GW (G0W0@PBE) predicts that wurtzite AlN (space group P63mc) has a calculated minimum direct energy gap of 5.715 eV. When it is measured, the band gap is 6.2 eV (wurtzite, 300 K, direct).
DFT-r2SCAN predicts that ScSe (space group P63/mmc) has a phonon contribution to the basal-plane electrical resistivity at 300 K of 46.32 μΩ cm, a c-axis electron-phonon resistivity at 300 K of 24.00 μΩ cm, a λ_ep of 0.351 and an electron MFP at 300 K of 5.037 nm.
PET-OMat-S (machine-learned potential) predicts that tetragonal Ti2AgAl intermetallic (space group I4/mmm) has a bulk modulus B_0 of 107 GPa.
DFT-PBEsol predicts that zinc-blende ZnS (space group F-43m) (+0.8% biaxial strain in the (001) plane) has a directionally averaged hole effective mass (harmonic mean) of 0.352 mₑ, a G_VRH of 34.53 GPa, a VRH Young's modulus of 90.25 GPa, a strain energy per atom of 0.427 meV atom⁻¹ and a Poisson's ratio ν_H in the Hill approximation of 0.307. In the lab, unstrained ZnS (F-43m) shows a Young's modulus of 87.6 GPa and a Poisson's ratio of 0.318 (isotropic average of measured elastic constants). In the lab, unstrained ZnS (sphalerite, F-43m) shows a shear modulus of 31.5 GPa (298 K, isotropic average). In the lab, unstrained ZnS (zincblende, F-43m) shows a hole mass of 0.59 m_e (300 K).
AM05 gives trigonal NbAlCN (space group P3m1) a volume per atom of 12.4 A^3/atom.
PET-OMAD-S (machine-learned potential) gives zincblende Sn0.5Ge0.5 a transverse elastic wave velocity in the polycrystal of 2.118 km s⁻¹ and a Debye temperature from elastic constants of 230.0 K.
DFT (LDA) gives antifluorite Li2S (space group Fm-3m) a Poisson's ratio ν_H in the Hill approximation of 0.188, a v_L (polycrystal) of 7.317 km s⁻¹, a transverse elastic wave velocity in the polycrystal of 4.534 km s⁻¹ and a Debye temperature from elastic constants of 612.0 K.
DFT-PBEsol gives zincblende boron nitride (-4.5% biaxial strain parallel to (001), zero out-of-plane strain) a min. optical phonon freq. at Γ (imag. as negative) of 1157 1/cm.
GLLB-SC predicts that rocksalt strontium monoxide (space group Fm-3m) (remark: doubtful) has a directionally averaged hole effective mass (harmonic mean) of 1.148 mₑ.
PET-OMAD-S (machine-learned potential) gives rhombohedral hafnium tantalum vanadium carbide (HfTaVC2) (space group R3m) an elastic tensor component C44 of 124.0 GPa, a Poisson's ratio ν_H in the Hill approximation of 0.239, a v_L (polycrystal) of 5.684 km s⁻¹, a transverse elastic wave velocity in the polycrystal of 3.330 km s⁻¹ and a Debye temperature from elastic constants of 476.9 K.
PET-MAD-S 1.6 (machine-learned potential) gives HgAl2Te4 (space group I-4) a bulk modulus B_0 of 30 GPa.
DFT-PBE gives rocksalt lead monoselenide (uniaxially strained by -3% along [001], zero transverse strain) a strain energy per atom of 11.50 meV atom⁻¹ and a σ (uniaxial, tension positive) of -4.281 GPa.